Q: What does GGA-PBE give for a neutral vacancy on the nitrogen sublattice in trigonal Ta$_{2}$CN (P3m1) (36-atom cell)?
A: The average DOS within approximately ±0.4 eV of the Fermi level is 0.476 states/eV per atom.

Task: estimate the SevenNet-0 (machine-learned potential) result for tetragonal RuFe$_{2}$Ni intermetallic (P4/mmm) (remark: without LO-TO splitting).
Answer: highest optical phonon frequency at Γ 243 1/cm

Task: estimate the WC result for the (11$\bar{2}$0) surface plane of rhombohedral ordered AlP$_{0.5}$As$_{0.5}$ (R3m) (5.9 Å film) (remark: doubtful: it includes the strain energy of another functional's geometry).
Answer: surface formation energy 0.9 J m-2

Task: estimate the GGA-PBE result for a neutral vacancy on the tin sublattice in cubic Nb$_{6}$PbSn intermetallic (Pm$\bar{3}$) (32-atom cell).
Answer: average nearest-neighbor outward relaxation at the defect site -0.042 Å and maximum change in position of a host atom 0.043 Å

Task: estimate the GGA-PBEsol result for monoclinic InMgBa$_{2}$SiGe (Cm).
Answer: average DOS within approximately ±0.4 eV of the Fermi level 0.484 states/eV per atom and ΔE$_{mix}$ vs. Pmm2 Ba$_{2}$MgInGe$_{2}$ and Pmm2 Ba$_{2}$MgInSi$_{2}$ 0.121 meV/atom

Task: estimate the GGA-PBEsol result for the (100) surface of TiGeSi (Fdd2) (3.7 Å film).
Answer: surface formation energy 1.9 J m-2

Task: estimate the rev-vdW-DF2 result for an arsenic dopant on a selenium site (next to 3 Nb) in trigonal WNbSe$_{2}$Te$_{2}$ (P3m1) (25% As).
Answer: lattice parameter along the a axis 3.479 Å, lattice constant c 13.46 Å and change in cell volume per atom -0.165 %

Q: What does PBE+rVV10L give for the (10-10) surface of wurtzite InP (P63mc) (14.4 Å film)?
A: The electron affinity is 4.2 eV.
Experiment gives InP (F-43m) an electron affinity of 4.4 eV (approximate value).

Q: What does GGA-PBE give for the (10$\bar{1}$0) surface plane of L1₁-ordered CuPt (4.7 Å film)?
A: The mean NN distance is 2.558 Å, the vertical distance between the film's topmost and bottommost nuclei is 3.738 Å and the shortest interatomic distance is 2.504 Å.

Task: estimate the GGA-PBEsol result for Ag (Fm-3m).
Answer: lattice parameter along the a axis 4.051 Å, mass density 10.78 g/cm3, mean NN distance 2.864 Å and shortest interatomic distance 2.864 Å
Experiment gives Ag (Fm-3m) a = 4.08 Å (photographic X-ray diffraction) and a density of 10.5 g/cm³ (cubic close-packed).

Task: estimate the GGA-PBEsol result for trigonal scandium indium aluminum nitride ScInAlN$_{3}$ (P3m1).
Answer: mean atomic volume 11 Å³/atom

Task: estimate the MACE-MPA-0+D3(BJ) (machine-learned potential) result for neutral lithium at an interstitial site in hexagonal lanthanum yttrium chloride LaYCl$_{6}$ (P$\bar{6}$) (24-atom cell, from the pure elements).
Answer: formation energy -1.5 eV

Q: What does AM05 give for a neutral vacancy on the molybdenum sublattice in tetragonal ordered W$_{0.875}$Mo$_{0.125}$ (P$\bar{4}$m2) (32-atom cell, Mo-rich) (remark: doubtful: it includes the strain energy of another functional's geometry)?
A: The formation energy is 4.2 eV.

Q: What does PET-MAD-S 1.6 (machine-learned potential) give for neutral copper at an interstitial site in chalcopyrite ZnGeP$_{2}$ (32-atom cell, from the pure elements)?
A: The formation energy is 1.4 eV.

Q: What does GGA-PBEsol give for a neutral vacancy on the silicon sublattice (site 2 of 5) in monoclinic ordered Si$_{0.5}$Sn$_{0.5}$ (Cm) (30-atom cell, Sn-rich)?
A: The formation energy is 1.9 eV.

Task: estimate the PBE+D3 result for monoclinic Bi$_{4}$AsTe$_{3}$SeBr (Cm) (remark: doubtful: it includes the strain energy of another functional's geometry).
Answer: ΔE$_{mix}$ vs. C2/m Bi$_{4}$AsTe$_{4}$Br and C2/m Bi$_{4}$AsSe$_{4}$Br 4.569 meV/atom